Computed values

When Cu3Al in Pmmn (-3% biaxial strain in the (001) plane) is calculated with r2SCAN meta-GGA, the lattice parameter a is 4.066 Å, the b lattice parameter is 4.979 Å, the unit-cell edge length c is 4.611 Å, the mass density is 7.742 g/cm³, the avg. NN distance r_NN is 2.485 Å and the shortest Al–X distance (X in the first shell) is 2.490 Å. When W4Mo3 in C2/m is calculated with DFT (PBEsol), the lattice parameter a is 9.445 Å, the b lattice parameter is 4.444 Å, the unit-cell edge length c is 5.218 Å, the mass density is 15.59 g/cm³, the avg. NN distance r_NN is 2.722 Å and the conventional-cell β is 95.69 °. When Sc2In2AlN5 in R3m, No. 160 is calculated with DFT (PBEsol), the lattice parameter a is 3.163 Å, the unit-cell edge length c is 38.67 Å, the mass density is 6.192 g/cm³ and the avg. NN distance r_NN is 2.214 Å. When CoNi3B2 in Fmm2, No. 42 (+3% uniaxial strain along [001]) is calculated with DFT (PBE), the lattice parameter a is 4.200 Å, the b lattice parameter is 6.976 Å, the unit-cell edge length c is 7.254 Å, the mass density is 8.020 g/cm³, the avg. NN distance r_NN is 2.127 Å and the shortest Co–X distance (X in the first shell) is 2.113 Å. When Ag2FeGeTe4 in I-42m, No. 121 is calculated with DFT (PBEsol) (remark: not the ground state), the lattice parameter a is 7.754 Å, the unit-cell edge length c is 6.303 Å, the mass density is 7.488 g/cm³ and the avg. NN distance r_NN is 2.713 Å. When Fe5CoSe6 in P-3m1, No. 164 is calculated with DFT (PBE), the lattice parameter a is 3.810 Å, the unit-cell edge length c is 15.18 Å, the mass density is 7.068 g/cm³ and the avg. NN distance r_NN is 2.493 Å. When RuWO5 in Amm2, No. 38 (-0.75% biaxial strain in the (100) plane) is calculated with DFT (PBEsol), the lattice parameter a is 3.731 Å, the b lattice parameter is 3.875 Å, the unit-cell edge length c is 12.19 Å, the mass density is 6.880 g/cm³, the avg. NN distance r_NN is 1.871 Å and the shortest O–X distance (X in the first shell) is 1.782 Å. When Pt5SSe6Te3 in P3m1, No. 156 is calculated with r2SCAN+D3(BJ), the lattice parameter a is 3.808 Å, the mass density is 9.444 g/cm³, the avg. NN distance r_NN is 2.555 Å, the shortest Pt–X distance (X in the first shell) is 2.468 Å and the distance from Pt to its farthest first-shell neighbor is 2.657 Å. When ordered GaSe0.25S0.75 in P3m1, No. 156 (at 1 GPa) is calculated with PBE+D3(BJ), the lattice parameter a is 3.612 Å, the unit-cell edge length c is 15.25 Å, the mass density is 4.375 g/cm³, the avg. NN distance r_NN is 2.366 Å, the shortest Ga–X distance (X in the first shell) is 2.343 Å and the distance from Ga to its farthest first-shell neighbor is 2.437 Å. We ran DFT (PBEsol) on YAl7N8 in P4/mmm, No. 123 (at 4.5 GPa) and found that its lattice parameter a is 2.994 Å, its unit-cell edge length c is 16.34 Å, its mass density is 4.417 g/cm³, its avg. NN distance r_NN is 1.973 Å, its shortest Al–X distance (X in the first shell) is 1.946 Å and its distance from Al to its farthest first-shell neighbor is 2.300 Å. We ran PBE+D3(BJ) on 2H-tin disulfide in P-3m1, No. 164 and found that its lattice parameter a is 3.667 Å, its unit-cell edge length c is 5.798 Å, its mass density is 4.496 g/cm³ and its avg. NN distance r_NN is 2.582 Å. Experiment gives it a = 3.638, c = 5.88 Å (CdI2 (brucite) type, one-layer hexagonal, single crystal, 300 K, single-crystal X-ray diffraction) and a density of 4.5 g/cm³ (288 to 298 K). When BeCe2As2Te in P-6m2, No. 187 (at 6 GPa) is calculated with DFT (PBEsol), the lattice parameter a is 4.232 Å, the unit-cell edge length c is 10.60 Å, the mass density is 5.721 g/cm³, the avg. NN distance r_NN is 2.457 Å, the shortest Be–X distance (X in the first shell) is 2.016 Å and the distance from Be to its farthest first-shell neighbor is 2.016 Å. When HfTi2GeO8 in Pmm2, No. 25 is calculated with DFT (PBEsol), the lattice parameter a is 3.787 Å, the b lattice parameter is 3.793 Å, the unit-cell edge length c is 9.873 Å, the mass density is 5.559 g/cm³ and the avg. NN distance r_NN is 1.933 Å. When AlAgCu2 in P2/m, No. 10 is calculated with DFT (PBE), the lattice parameter a is 4.581 Å, the b lattice parameter is 2.828 Å, the unit-cell edge length c is 4.621 Å, the mass density is 7.620 g/cm³, the avg. NN distance r_NN is 2.692 Å and the conventional-cell β is 107.5 °. When Pb2ZrTiO6 in Pmm2 is calculated with DFT (PBE), the lattice parameter a is 4.034 Å, the b lattice parameter is 7.986 Å, the unit-cell edge length c is 4.452 Å, the mass density is 7.519 g/cm³, the avg. NN distance r_NN is 2.044 Å and the min. NN distance for Pb is 2.488 Å. We ran DFT (PBEsol) on Ca3Ag3As2P in P-62m, No. 189 and found that its lattice parameter a is 7.055 Å, its unit-cell edge length c is 4.207 Å, its mass density is 5.720 g/cm³ and its avg. NN distance r_NN is 2.776 Å. When HfNbGe2Si2 in C2, No. 5 (+1% uniaxial strain along [010]) is calculated with DFT (PBE), the lattice parameter a is 5.044 Å, the b lattice parameter is 8.767 Å, the unit-cell edge length c is 5.119 Å, the mass density is 7.968 g/cm³, the avg. NN distance r_NN is 2.642 Å and the shortest Hf–X distance (X in the first shell) is 2.681 Å. When ordered In0.75Ga0.25Se in I422, No. 97 (at 0.5 GPa) is calculated with r2SCAN meta-GGA, the lattice parameter a is 7.949 Å, the unit-cell edge length c is 6.772 Å, the mass density is 5.666 g/cm³, the avg. NN distance r_NN is 2.808 Å and the avg. NN distance at the Se site (2 neighbors) is 2.616 Å. We ran DFT (PBE) on In3AlP4 in Amm2 (-1% uniaxial strain along [010]) and found that its lattice parameter a is 4.130 Å, its b lattice parameter is 8.179 Å, its unit-cell edge length c is 11.75 Å, its mass density is 4.146 g/cm³, its avg. NN distance r_NN is 2.475 Å and its shortest Al–X distance (X in the first shell) is 2.405 Å. When LaRh2As2 in P4/nmm, No. 129 (-0.75% biaxial strain in the (001) plane) is calculated with r2SCAN meta-GGA, the lattice parameter a is 4.294 Å, the unit-cell edge length c is 10.02 Å, the mass density is 8.892 g/cm³, the avg. NN distance r_NN is 2.633 Å, the shortest As–X distance (X in the first shell) is 2.451 Å and the distance from As to its farthest first-shell neighbor is 2.545 Å. In the lab, unstrained LaRh2As2 (tetragonal, P4/nmm) shows a = 4.315, c = 9.862 Å. We ran PBE+D3(BJ) on ordered MoS1.5Te0.5 in P-6m2, No. 187 (-2% biaxial strain in the (0001) plane) and found that its lattice parameter a is 3.163 Å, its unit-cell edge length c is 25.19 Å, its mass density is 6.327 g/cm³, its avg. NN distance r_NN is 2.474 Å, its shortest S–X distance (X in the first shell) is 2.402 Å and its distance from S to its farthest first-shell neighbor is 2.404 Å. When tetragonal rutile vanadium dioxide is calculated with DFT (PBE), the lattice parameter a is 4.600 Å, the unit-cell edge length c is 2.852 Å, the mass density is 4.564 g/cm³ and the avg. NN distance r_NN is 1.931 Å. When it is measured, a = 4.554, c = 2.85 Å (VO2 (R), rutile) and the density is 4.65 g/cm³ (tetragonal, theoretical density). When InGaSeTe in P3m1, No. 156 is calculated with PBE+D3(BJ), the lattice parameter a is 4.047 Å, the unit-cell edge length c is 33.38 Å, the mass density is 5.487 g/cm³, the avg. NN distance r_NN is 2.636 Å, the shortest Ga–X distance (X in the first shell) is 2.455 Å and the distance from Ga to its farthest first-shell neighbor is 2.677 Å. When GaAl5P3As3 in P3m1, No. 156 (+2% biaxial strain in the (0001) plane) is calculated with r2SCAN meta-GGA, the lattice parameter a is 4.020 Å, the unit-cell edge length c is 19.13 Å, the mass density is 3.239 g/cm³, the avg. NN distance r_NN is 2.412 Å, the shortest Al–X distance (X in the first shell) is 2.369 Å and the distance from Al to its farthest first-shell neighbor is 2.461 Å.